GW (G₀W₀@PBEsol) predicts that B20 iron monosilicide (-0.8% uniaxial strain along [111]) (remark: doubtful: the gap is so narrow that the bands may be crossed or inverted) has a calculated lowest direct bandgap of 0.139 eV. Measurements on unstrained FeSi (cubic FeSi (B20), P213) find a smallest direct gap of 0.07 eV (single crystal, 7 K, spectroscopic ellipsometry).